Crystal  Space group  Theory  Magnetic moment [μB/atom]  experimental value
Nb3WCo2Ge3  Amm2  AM05  0.00  -
Co2PdFe4  I4mm  HSE  2.26  -
Heusler FeCo2Ge  Fm-3m  DFT-LDA  1.29  saturation moment per atom 1.385 μB (full-Heusler)
Al2IrCrO8  Cmmm  MS-B86bl  0.21  -